formula, symmetry, expt., functional, remark, result
Ag₁₂Cd₅Sn₅TcSiTe₁₂Se₁₂, #5, -, r2SCAN+rVV10, -, largest atomic magnetic moment 3.16 Bohr magnetons; Js 0.00 T; Fermi-level spin polarization magnitude 0.00 %; FM stabilisation energy against the most favourable competing order -13 meV per magnetic atom
palladium(II) oxide (PdO), #225, -, r²SCAN, -, largest atomic magnetic moment 0.98 Bohr magnetons; Js 0.00 T; FM stabilisation energy against the most favourable competing order -153 meV per magnetic atom
CaCo₇Al₁₆O₃₂, #215, -, r2SCAN+U, the magnetic order is undecided, largest atomic magnetic moment 2.50 Bohr magnetons; Js 0.06 T; FM stabilisation energy against the most favourable competing order -9 meV per magnetic atom
Co₂Ir₃, #194, -, r²SCAN, -, largest atomic magnetic moment 2.08 Bohr magnetons; Js 0.00 T; Fermi-level spin polarization magnitude 0.00 %; FM stabilisation energy against the most favourable competing order -35 meV per magnetic atom
NaSr₃Ti₄O₁₂, #229, -, r²SCAN, the magnetic order is undecided, largest atomic magnetic moment 0.09 Bohr magnetons; Js 0.05 T; Fermi-level spin polarization magnitude 58 %; FM stabilisation energy against the most favourable competing order 1 meV per magnetic atom
Ba₂NiNbO₆, #166, -, r2SCAN+U, the magnetic order is undecided, largest atomic magnetic moment 1.65 Bohr magnetons; Js 0.09 T; Fermi-level spin polarization magnitude 100 %; FM stabilisation energy against the most favourable competing order 1 meV per magnetic atom
KCuCr2O4, P-3m1, -, r2SCAN+U, -, largest atomic magnetic moment 2.46 Bohr magnetons; Js 0.00 T; FM stabilisation energy against the most favourable competing order -2 meV per magnetic atom
Ti₂Fe₂NiSi, #63, -, r²SCAN, -, largest atomic magnetic moment 2.06 Bohr magnetons; Js 0.32 T; Fermi-level spin polarization magnitude 40 %
Ti2Si, P63/mmc, -, r²SCAN, the magnetic order is undecided, largest atomic magnetic moment 0.27 Bohr magnetons; Js 0.00 T; Fermi-level spin polarization magnitude 0.00 %; FM stabilisation energy against the most favourable competing order -2 meV per magnetic atom
Mg₈MoSn₇Sb₁₅Te, #1, -, r2SCAN+rVV10, -, largest atomic magnetic moment 2.03 Bohr magnetons; Js 0.00 T; FM stabilisation energy against the most favourable competing order -1 meV per magnetic atom
Ni₄In₂RhRuO₁₂, #146, -, r²SCAN, -, largest atomic magnetic moment 1.51 Bohr magnetons; FM stabilisation energy against the most favourable competing order -66 meV per magnetic atom
Mg₃NiNb₂O₉, #150, -, r²SCAN, the magnetic order is undecided, largest atomic magnetic moment 1.64 Bohr magnetons; Js 0.15 T; FM stabilisation energy against the most favourable competing order 0.0 meV per magnetic atom
wolframite-type NiMoO4, P2/c, "NiMoO4 (C2/m): ordered moment 1.45 μB (for Ni, 1.5 K, neutron powder diffraction)", r2SCAN+U+rVV10, -, largest atomic magnetic moment 1.68 Bohr magnetons; Js 0.00 T; FM stabilisation energy against the most favourable competing order -11 meV per magnetic atom
Mn₄SiBi₂, #140, -, r²SCAN, -, largest atomic magnetic moment 3.70 Bohr magnetons; Js 0.00 T; Fermi-level spin polarization magnitude 0.00 %; FM stabilisation energy against the most favourable competing order -27.9 meV per magnetic atom
AlWO₄, #14, -, r2SCAN+U, -, largest atomic magnetic moment 0.42 Bohr magnetons; Js 0.00 T; FM stabilisation energy against the most favourable competing order -26.1 meV per magnetic atom
SrFe₂Ni₃, #191, -, r²SCAN, -, largest atomic magnetic moment 3.02 Bohr magnetons; Js 0.96 T; Fermi-level spin polarization magnitude 29 %; FM stabilisation energy against the most favourable competing order 68 meV per magnetic atom
NFO (NiFe₂O₄), #74, "NiFe2O4 (inverse spinel, Fd-3m): ordered moment 4.73 μB (for Fe, octahedral B site, neutron diffraction); NiFe2O4 (spinel, Fd-3m): saturation magnetisation 0.339 T (298 K)", r²SCAN, -, largest atomic magnetic moment 3.81 Bohr magnetons; Js 0.32 T; FM stabilisation energy against the most favourable competing order -276 meV per magnetic atom
PbCu4Co6Mn2O16, C2/m, -, r2SCAN+U, -, largest atomic magnetic moment 2.62 Bohr magnetons; Js 0.00 T; FM stabilisation energy against the most favourable competing order -4 meV per magnetic atom
CuMg₂₀MnO₂₄, #10, -, r2SCAN+U, -, largest atomic magnetic moment 2.64 Bohr magnetons; Js 0.00 T; FM stabilisation energy against the most favourable competing order -1 meV per magnetic atom
Cu₃ScO₆, #65, -, r2SCAN+U+rVV10, -, largest atomic magnetic moment 0.94 Bohr magnetons; Js 0.00 T; FM stabilisation energy against the most favourable competing order -48 meV per magnetic atom
FeTi5Sn2O16, C2/m, -, r2SCAN+U, -, largest atomic magnetic moment 3.38 Bohr magnetons; FM stabilisation energy against the most favourable competing order -4.3 meV per magnetic atom
CoPt₈, #71, -, r²SCAN, -, largest atomic magnetic moment 2.33 Bohr magnetons; Js 0.41 T; Fermi-level spin polarization magnitude 15 %; FM stabilisation energy against the most favourable competing order 20 meV per magnetic atom
Ti₄Al₂Bi, #123, -, r²SCAN, -, largest atomic magnetic moment 1.00 Bohr magnetons; Js 0.04 T; Fermi-level spin polarization magnitude 4 %
NiMnF₈, #12, -, r2SCAN+rVV10, the magnetic order is undecided, largest atomic magnetic moment 2.23 Bohr magnetons; Js 0.10 T; FM stabilisation energy against the most favourable competing order -40 meV per magnetic atom